{"formula": "Sr2PtZn3Ga4", "sg": "P-4m2, no. 115", "case": "Pt_Zn⁰ defect (5-fold site), simulation box of 30 atoms", "xc": "r2SCAN+SOC", "density of states N(E) averaged over approximately EF ± 0.4 eV [states/eV per atom]": 0.407}
{"formula": "TlCuSe", "sg": "P4/nmm, no. 129", "case": "V_Cu⁰ defect, simulation box of 24 atoms", "lab value": "TlCuSe (P4/nmm): band gap = 0.56 eV (polycrystal, doped, Arrhenius fit of Hall carrier density)", "xc": "r2SCAN+rVV10", "theoretical widest DOS gap near the Fermi level EF [eV]": 0.234, "theoretical highest occupied to lowest unoccupied eigenvalue gap [eV]": 0.000}
{"formula": "Sc4PAsBi2", "sg": "P2/m, no. 10", "case": "V_Sc⁰ defect (next to 2 As, 3 Bi and 1 P), simulation box of 32 atoms", "xc": "r2SCAN", "mean outward relaxation of the nearest neighbours around the defect [Å]": -0.055, "maximum change in position of a host atom [Å]": 0.227}
{"formula": "CaMg2ZnN", "sg": "P4/mmm, no. 123", "xc": "HSE12s", "theoretical band gap [eV]": 0.00}